Calculated properties

the zinc tin fluoride ZnSnF4 in Pnna, orthorhombic was studied in r²SCAN, where its formation enthalpy equals -2.47 eV/atom.
Within Boltzmann equation in r2SCAN+U, Cr5Ho13Sb6O42 in C2/m, monoclinic (temperature: 300) (remark: without scattering by spins) is found to have an average lattice thermal conductivity at 300 K (r2SCAN+U) of 2.25 W/m-K.
CdZn3Mn4S8 in Cmm2 was studied in r²SCAN, where its volume equals 21.1 A^3/atom.
Mg5SiSb2 in R-3m, rhombohedral was studied in r2SCAN+rVV10, where its shear modulus equals 29 GPa and its elastic modulus (E) equals 74 GPa.
Ca2SF2 in P-3m1, trigonal (temperature: 300) was studied in Boltzmann equation in PET-MAD, on a structure that the potential relaxed and DFT didn't, where its orientationally averaged κph at T = 300 K from the BTE with MLIP force constants equals 5.70 W/m-K, its κL along the highest-κL direction (BTE, MLIP, 300 K) equals 6.35 W/m-K, its phonon thermal conductivity κph in the direction where it is lowest, from the Boltzmann equation with an ML potential at 300 K equals 5.38 W/m-K, its ratio of κL along the most conductive direction to that along the least conductive at 300 K (Boltzmann transport, ML interatomic potential) equals 1.18, its κL,avg (300 K, isotopically pure, BTE, MLIP) equals 5.74 W/m-K and its average phonon linewidth as a percentage of frequency at 300 K from a BTE calculation with a machine learning potential (MLP) equals 2.33 %.
Pt2LaB2C in I4/mmm, tetragonal was studied in r²SCAN, where its electrical resistivity due to phonon scattering at 300 K in the direction of highest conductivity, calculated with r²SCAN equals 30.35 micro-ohm cm, its ratio of the largest to the smallest principal resistivity calculated with r2SCAN equals 1.10, its phonon-limited resistivity at 77 K from the Ziman formula (r2SCAN) equals 4.13 micro-ohm cm, its temperature coefficient of resistivity (TCR) due to electron-phonon scattering at 300 K, calculated with r2SCAN equals 0.408 % per K, its Drude momentum relaxation time at T = 300 K calculated with r²SCAN equals 6.3 fs and its Drude plasma frequency calculated with r2SCAN equals 4.89 eV.
Within r²SCAN, the Ru-Ga-Al compound RuGaAl in P4/nmm, tetragonal is found to have a volume of 13.8 A^3/atom.
OsRu3Ba11KH24O3F in Pm, monoclinic was studied in r²SCAN, where its bulk elastic modulus equals 51 GPa.
Hf4O5N2 in I4cm, tetragonal was studied in r²SCAN, where its magnetization M equals 0.00 μB per atom.
the indium iridium sulfide InIr3S6 in I41/amd, tetragonal was studied in r2SCAN+rVV10, where its volume equals 19.6 A^3/atom.
GeP3 in R-3m, rhombohedral was studied in r2SCAN+D4, where its volume equals 17.7 A^3/atom. Experimentally, GeP3 (R-3m) has a volume of 17.81 Å³/atom (diffraction).
a Mg4As2Te(211) slab in Fd-3m, cubic was studied in r²SCAN, where its surface formation energy equals 0.74 J/m^2.
Hg2SeS in Cmmm, orthorhombic was studied in r²SCAN, where its volume equals 29.3 A^3/atom.
the strontium cerium vanadium oxide SrCeV2O8 in P21/c, monoclinic was studied in r2SCAN+U, where its volume equals 13.4 A^3/atom.
Within r2SCAN+rVV10, the Nd-Sc-Bi compound Nd3ScBi5 in P63/mcm, hexagonal is found to have a shear modulus of 30 GPa and an elastic modulus (E) of 77 GPa.
Within DD-r2SCANH with spin-orbit coupling, TiZn2GeN4 in Pc, monoclinic is found to have a calculated energy gap of 4.34 eV.
the titanium zinc boride Ti4ZnB6 in Cmmm, orthorhombic was studied in anisotropic Eliashberg theory in PBEsol, where its superconducting transition temperature from anisotropic Eliashberg theory equals 0.0 K.
the zinc aluminum zirconium nitride ZnAl3ZrN5 in R3m, rhombohedral was studied in r²SCAN, where its calculated smallest direct band-gap energy Eg,dir equals 3.07 eV.
Within r2SCAN+rVV10, the lead magnesium sulfide Pb3MgS4 in I4/mmm, tetragonal is found to have a calculated smallest direct band-gap energy Eg,dir of 0.54 eV.
Ca2In2O5 in Pnma was studied in r²SCAN, where its bulk elastic modulus equals 109 GPa.
aragonite CaCO3 was studied in r²SCAN, where its magnetization M equals 0.00 μB per atom.
Within r²SCAN, the beryllium aluminum oxide Be5Al6O14 in P21, monoclinic is found to have a mass density of 3.58 g cm⁻³, a decomposition energy (negative if stable) of 83 meV per atom and a cohesive energy of 6.32 eV/atom.
Ca2Sc3N4 in R-3m was studied in PBEsol, where its mass density equals 3.49 g cm⁻³, its decomposition energy (negative if stable) equals 71 meV per atom and its D(EF) equals 0.09 per eV per atom.
Within the Bethe-Salpeter equation (on r2SCAN's bands, from G0W0's gap), MoNaK2O3F3 in R3, rhombohedral (gap: G0W0) is found to have a calculated excitation energy of the lowest bright exciton (using the G0W0 quasiparticle gap) of 5.21 eV.
Sn2GeTe3 in P3m1, trigonal was studied in r²SCAN, where its formation enthalpy equals -0.17 eV/atom.
Within r2SCAN+D4, AsTe2 in P-3m1, trigonal is found to have a ħω_p (largest principal component) of 9.95 eV, a ρλ of 7.6 10⁻¹⁶ Ω m², a ρ × λ (best axis) of 6.8 10⁻¹⁶ Ω m² and a ρλ along the worst axis of 8.2 10⁻¹⁶ Ω m².
Within HSE06, the mercury telluride HgTe in Pnma, orthorhombic is found to have a calculated smallest direct band-gap energy Eg,dir of 1.40 eV. Experimentally, HgTe (F-43m) has a band gap of 0.0 eV (300 K).
the radium lead fluoride RaPbF6 in R-3, rhombohedral (temperature: 300) was studied in Boltzmann equation in the hybrid HSE06, where its orientation-averaged phonon thermal conductivity at 300 K calculated with the HSE06 hybrid functional equals 0.98 W/m-K, its lowest directional lattice thermal conductivity at 300 K from the Boltzmann transport equation with HSE06 equals 0.93 W/m-K, its κL anisotropy (max/min) at 300 K from the HSE06 phonon BTE equals 1.17, its average phonon linewidth-to-frequency ratio at 300 K from the Boltzmann transport equation with HSE06 equals 7.66 % and its wave-like tunneling fraction of κL at 300 K from the Boltzmann transport equation with HSE06 equals 26.56 %.
the gallium aluminum nitride Ga3AlN4 in Cm, monoclinic was studied in HSE06, where its calculated energy gap equals 3.75 eV. In the lab, Al0.25Ga0.75N (alloy) shows an optical gap of 4.2 eV (film, nanostructure, 10 K, approximate absorption edge, waveguide layer in GaN quantum dot heterostructure, photoluminescence excitation).
Within r²SCAN, the hafnium tin oxide HfSn2O6 in Pnnm, orthorhombic (temperature: 300, grain: 20) is found to have a r2SCAN-BTE phonon thermal conductivity at 300 K, maximised over all directions of 39.55 W/m-K, a κL (avg., isotopically pure, 300 K, r2SCAN-BTE) of 26.20 W/m-K, a fractional four-phonon contribution to the inverse lifetime of heat-carrying phonons at 300 K from Boltzmann transport theory at the r2SCAN level of 3.0 %, a phonon mean free path at 50% cumulative lattice thermal conductivity at 300 K (BTE, r2SCAN) of 80.1 nm, a BTE-calculated LTC along the a axis at 300 K using r2SCAN of 16.92 W/m-K and a BTE-calculated b-direction phonon thermal conductivity κph at 300 K in r2SCAN of 20.36 W/m-K.
the magnesium antimonide MgSb2 in I4122, tetragonal (temperature: 600, bands: hse06, carriers: electrons, doping: 19) was studied in strained cells' levels (r2SCAN, without spin-orbit coupling), where its deformation potential constant E1 for electrons equals 2.0 eV.
Within r²SCAN, the (001) surface plane of lutetium magnesium hafnium nitride LuMgHf2N4 in Imma, orthorhombic is found to have a surface formation energy of 1.47 J/m^2.